Computed values

Ti in Fm-3m
functional: rev-vdW-DF2
density of states within about 0.2 eV of the Fermi energy: 1.693 states/eV per atom
mean Fermi speed: 3.537 10⁵ m/s
isotropic shear modulus μ (Hill approximation): 34.55 GPa
E_VRH: 94.10 GPa
ΔE vs. HCP: 55.25 meV atom⁻¹
VRH Poisson's ratio: 0.362
observed: Ti (P63/mmc): shear modulus 45 GPa (polycrystal, 298 K, commercial purity, grade 1, typical, torsion), Young's modulus 116 GPa (ultrasonic pulse-echo), Poisson's ratio 0.34 (>99% pure)

Ge5Si3 in P3m1, -3.6% [0001] uniaxial strain
functional: r2SCAN meta-GGA
energy relative to the unstrained structure: 16.97 meV atom⁻¹
tension-positive uniaxial stress: -6.979 GPa

wolframite-type MgWO4, (010)-plane biaxial strain: -3%, cell clamped out of plane
functional: mBJ
remark: doubtful
hole effective mass (harmonic mean over directions): 1.753 m_e

Ni
functional: PW91
cell volume per atom: 10.8 Å3/atom
observed: volume 10.94 Å³/atom (293 K, diffraction)

Rb3MoI6 in Fm-3m, P = 15 GPa
functional: DFT (PBEsol)
total magnetic moment per atom: 0.30 Bohr magnetons per atom

Si3Sn in P-4m2, biaxial ε_∥ = +1.6%, (001) plane
functional: GFN1-xTB (tight binding)
cell volume per atom: 24.4 Å3/atom

Mg2STe in P3m1, biaxial ε_∥ = -1.2%, (11-20) plane
functional: PET-OMAD-S (machine-learned potential)
remark: without LO-TO splitting
top zone-centre optical mode: 343 cm-1

RhCu3Al8 in C2
functional: DFT-LDA
enthalpy of formation: -0.32 eV/atom

ScGaN2 in C2/m
functional: DFT (PBEsol)
crystallographic density D_x: 5.687 g/cm3
mean NN distance: 2.142 Å
a-axis lattice constant: 15.98 Å
unit-cell parameter b: 3.086 Å
lattice parameter c: 5.348 Å
β (conventional cell): 108.6 degrees

CuAu-ordered Ga2PAs, lattice fixed to that of Al2PAs
functional: SevenNet-0 (machine-learned potential)
isotropic shear modulus μ (Hill approximation): 29.67 GPa
E_VRH: 77.79 GPa
single-crystal elastic constant C11: 108.5 GPa
single-crystal elastic constant C12: 39.41 GPa
single-crystal elastic constant C13: 53.78 GPa
single-crystal elastic constant C33: 106.6 GPa

CaTaFe4 in F-43m
functional: MACE-MPA-0 (machine-learned potential)
compression modulus: 143 GPa

Ru2Cu3Al3 in P-6m2
functional: SevenNet-l3i5 (machine-learned potential)
cell volume per atom: 14.7 Å3/atom

Cd6PAs3 in R-3m
functional: DFT (PBEsol)
theoretical band gap: 0.00 eV

orthorhombic MgSiN2 in Pna21
functional: PBE+D3(BJ)
cell volume per atom: 10.6 Å3/atom

InAl3O6 in R3
functional: DFT-LDA
remark: doubtful: it includes the strain energy of another functional's geometry
enthalpy of formation: -2.93 eV/atom

Pd5In3 in Pbam
functional: revTPSS
density of states within about 0.4 eV of the Fermi energy: 0.344 states/eV per atom

Ga4Sb3Bi in P-4m2
functional: PBE+D4
theoretical band gap: 0.00 eV

NbRhCoAg in Pmmm, biaxial ε_∥ = +2%, (001) plane
functional: revTPSS
theoretical band gap: 0.00 eV

hexagonal BaTiO3
functional: PET-OMat-S (machine-learned potential)
cell volume per atom: 13.6 Å3/atom
observed: volume 13.21 Å³/atom (296 K, diffraction)

rock-salt GeSe in Fm-3m
functional: rev-vdW-DF2
cell volume per atom: 22.4 Å3/atom
observed: GeSe (Pnma): volume 22.91 Å³/atom (diffraction)

MnZnO2 in P3m1
functional: rigid-ion Morse (force field)
remark: not the ground state
compression modulus: 112 GPa

CaTaO3 in I4/mcm
functional: DFT-LDA
density of states within about 0.2 eV of the Fermi energy: 0.269 states/eV per atom

MnPS3 in C2/m
functional: PBE0
total magnetic moment per atom: 0.00 Bohr magnetons per atom

VNbO4 in Cmmm
functional: DFT (PBE)
total magnetic moment per atom: 0.30 Bohr magnetons per atom